Computed values

formula, space group, system, experiment, method, result
CoCl2, Pa-3, -, "CoCl2 (R-3m): ordered moment = 3 μB (for Co, neutron diffraction)", r2SCAN+rVV10, largest local moment 2.59 Bohr magnetons; saturation magnetisation μ_0M_s 0.00 T
hexagonal Cs2NaSb, No. 194, -, -, r2SCANh, computed direct band gap 1.20 eV; D_calc 3.72 g/cc
rhombohedral CaNi(CO3)2, No. 148, -, -, r2SCAN+U, largest local moment 1.73 Bohr magnetons; saturation magnetisation μ_0M_s 0.22 T; energy advantage of parallel spin alignment over the best alternative arrangement 0.0 meV per magnetic atom
MgAl2Te2Br2, P3m1, -, -, r2SCAN+rVV10, ΔEf -0.97 eV atom⁻¹
hexagonal LaPtSb, No. 194, -, -, r²SCAN, total magnetic moment per atom 0.00 μB per atom
BaMgGa, Pnma, -, -, GGA-PBE, total magnetic moment per atom 0.00 μB per atom
tetragonal LiMn2GeN, No. 123, -, -, "PBE, unrelaxed", PBE average altermagnetic splitting 0.346 eV; maximum altermagnetic spin splitting (PBE) 1.51 eV; PBE current spin polarization along the optimal direction 49 %; maximum local magnetic moment (PBE) 2.56 Bohr magnetons
orthorhombic KIrO3, No. 63, -, "KIrO3 (KSbO3 type, Pn-3): density = 6.5 g/cm³", GGA-PBE, D_calc 6.92 g/cc; E_compound − E_competing phases 32 meV atom⁻¹; crystal binding energy relative to isolated atoms 4.59 eV atom⁻¹; D(EF) 0.51 per eV per atom
V(OH)Br, I41md, -, -, r2SCAN+U, ΔEf -1.38 eV atom⁻¹
orthorhombic EuCo2Ga3, No. 63, -, volume = 16.84 Å³/atom (diffraction), GGA-PBE, V/N 16.7 Å³ per atom
alpha-manganese sulphate, -, -, -, r2SCAN+U, energy advantage of parallel spin alignment over the best alternative arrangement -4.4 meV per magnetic atom
tetragonal Li3Mn2GeAs, No. 99, -, -, r²SCAN, largest local moment 3.94 Bohr magnetons; saturation magnetisation μ_0M_s 0.00 T; energy advantage of parallel spin alignment over the best alternative arrangement -333.8 meV per magnetic atom
tetragonal Rb2NiPdF6, No. 123, element: Pd, -, r2SCAN+U+V (U and V by linear response), r2SCAN+U+V max. site moment 1.76 Bohr magnetons
rhombohedral lithium hexafluorophosphate, No. 148, -, formation enthalpy = -2296 kJ/mol (298.15 K), r2SCAN0, ΔEf -3.07 eV atom⁻¹
cubic PtBe, No. 198, -, -, r²SCAN, G 75.1 GPa; elastic modulus 201 GPa
triclinic MoSiSe3, No. 2, -, -, r2SCAN linear response, Curie-Weiss temperature from linear response -868 K
tetragonal KRh2S2, No. 139, -, -, GGA-PBE, D_calc 5.06 g/cc; E_compound − E_competing phases 103 meV atom⁻¹; crystal binding energy relative to isolated atoms 4.19 eV atom⁻¹; D(EF) 0.92 per eV per atom
HIClO, P-1, -, -, r2SCAN+D4, computed energy band gap 1.91 eV
monoclinic Ca2ScSbO6, No. 12, -, -, r2SCANh, V/N 12.2 Å³ per atom
monoclinic RhGe3P3, No. 8, -, -, HSE06, computed direct band gap 1.47 eV
orthorhombic CdCoTc2O6, No. 26, -, -, r2SCAN+U, ΔEf -1.54 eV atom⁻¹
BePO2F3, Ima2, -, -, DD-r2SCANH, Eg^dir − Eg (DD-r2SCANH) 0.15 eV
spinel magnesium orthogermanate, -, -, "Mg2GeO4 (spinel, Fd-3m): optical gap = 5.1 eV (film, spectroscopic ellipsometry)", PBE0, PBE0 band gap 5.96 eV
rhombohedral RbLaHf2O6, No. 155, -, -, r²SCAN, ΔEf -3.47 eV atom⁻¹
monoclinic bismuth orthoborate, No. 5, -, -, r2SCAN+rVV10, D_calc 6.97 g/cc; E_compound − E_competing phases 19 meV atom⁻¹; crystal binding energy relative to isolated atoms 5.50 eV atom⁻¹
monoclinic Cu2O(SeO4), No. 15, -, -, r²SCAN, largest local moment 0.63 Bohr magnetons; saturation magnetisation μ_0M_s 0.00 T; energy advantage of parallel spin alignment over the best alternative arrangement -14.5 meV per magnetic atom
half-Heusler yttrium palladium bismuthide, -, -, -, r²SCAN, D_calc 8.98 g/cc; E_compound − E_competing phases -144 meV atom⁻¹; crystal binding energy relative to isolated atoms 4.55 eV atom⁻¹
monoclinic Co2VO5, No. 9, -, -, r²SCAN, largest local moment 2.38 Bohr magnetons; saturation magnetisation μ_0M_s 0.00 T; energy advantage of parallel spin alignment over the best alternative arrangement -40 meV per magnetic atom
orthorhombic NiTa3O8, No. 38, -, -, GGA-PBE, ΔEf -2.36 eV atom⁻¹
cubic lithium aluminum tetrafluoride, No. 216, -, -, GGA-PBE, total magnetic moment per atom 0.00 μB per atom
monoclinic HgAl2PoTe3, No. 8, -, -, r2SCAN+rVV10, V/N 32.8 Å³ per atom
tetragonal Si3O4Br2Cl2, No. 80, -, -, r²SCAN, E_compound − E_competing phases 19 meV atom⁻¹